Calculated properties

Rb3VO2S2 [Fmm2]
functional: r2SCAN+rVV10
computed band-gap energy: 2.49 eV

SnAsBr [P-3m1, #164]
functional: HSE06 hybrid DFT
computed band-gap energy: 1.49 eV

SrCd2Ge2 [I4/mmm]
functional: r2SCAN+rVV10
computed band-gap energy: 0.00 eV

YAs2P3 [P21/m, #11]
functional: r2SCAN meta-GGA
computed band-gap energy: 0.18 eV

RbNaPdO2 [P21/m, #11]
functional: HSE06 hybrid DFT
computed band-gap energy: 3.22 eV

Li2SnTeO6 [Pnn2, #34]
functional: DD-r2SCANH with spin-orbit coupling
computed band-gap energy: 5.69 eV
measured: band gap = 4.0 eV

triclinic disilver dimolybdate
functional: HSE06 hybrid DFT
computed band-gap energy: 3.09 eV
measured: band gap = 2.63 eV (diffuse reflectance)

Li2BeGeO4 [Pc]
functional: HSE06 hybrid DFT
computed band-gap energy: 6.60 eV

Ba2ZnSb2 [Ibam, #72]
functional: HSE06 hybrid DFT
computed band-gap energy: 0.80 eV

LiI3·2H2O [P1, #1]
functional: HSE06 hybrid DFT
computed band-gap energy: 2.50 eV

hafnium carbodiimide [Pbcn, #60]
functional: DD-r2SCANH with spin-orbit coupling
computed band-gap energy: 4.81 eV

Ba2PbO3 [P321]
functional: r2SCAN+rVV10
computed band-gap energy: 2.71 eV